Calculated properties

crystal, space group, case, theory, remark, result, experimental value
TaNb3N4, Pmm2, +1.5% uniaxial strain along [010], DFT (PBE), -, theoretical smallest direct gap 0.575 eV, -
YAlO3, R-3c, +1% biaxial strain in the (0001) plane, PET-MAD-S 1.6 (machine-learned potential), -, atomic volume 10.3 Å³/atom, unstrained YAlO3 (P63/mmc): volume = 12.34 Å³/atom (diffraction)
GaB3P4, P-43m, -, DFT (PBE), -, C44 126.2 GPa; Poisson's ratio (Voigt–Reuss–Hill average) 0.171; empirical-model Hv 16.69 GPa; polycrystalline P-wave velocity 9.051 km/s; transverse sound velocity v_t of the polycrystalline aggregate 5.702 km/s; Debye characteristic temperature from elastic data 778.9 K, -
LiCaHGeO4, P21, -, MACE-MPA-0+D3(BJ) (machine-learned potential), -, VRH shear modulus G 46.74 GPa; E_VRH 117.7 GPa, -
w-boron nitride, -, +2% axial strain in the [0001] direction, r2SCAN meta-GGA, without LO-TO splitting, ω_max(Γ) 1131 cm⁻¹, "unstrained BN (hexagonal, AA' stacking, P63/mmc): highest zone-centre phonon = 1367 cm⁻¹ (infrared spectroscopy)"
Li3Cl2Br, P-6m2, -, MACE-MPA-0 (machine-learned potential), without LO-TO splitting, ω_max(Γ) 408 cm⁻¹, -
hafnium(IV) oxide, P4_2/nmc, -, r2SCAN meta-GGA, -, electron effective mass m* 0.81 m_0, -
anti-La2O3-type Mg3Sb2, -, -1.6% axial strain in the [0001] direction, PET-OMat-S (machine-learned potential), -, atomic volume 26.3 Å³/atom, unstrained Mg3Sb2 (P-3m1): volume = 26.18 Å³/atom (diffraction)
CoNi3Ge2Si2, Pm, +1% axial strain in the [001] direction, DFT (PBEsol), -, atomic volume 12.4 Å³/atom, -
wurtzite indium monoantimonide, -, -, DFT (PBEsol), -, incompressibility 43 GPa, "InSb (zincblende, F-43m): bulk modulus = 47 GPa"
SrRh2P2, I4/mmm, constrained to the BaRh2P2 lattice, DFT (PBE), -, ρλ along the c-axis 16.41 10⁻¹⁶ Ω m², -
Sc2InAlN4, P3m1, -, PET-OMAD-S (machine-learned potential), -, atomic volume 13.5 Å³/atom, -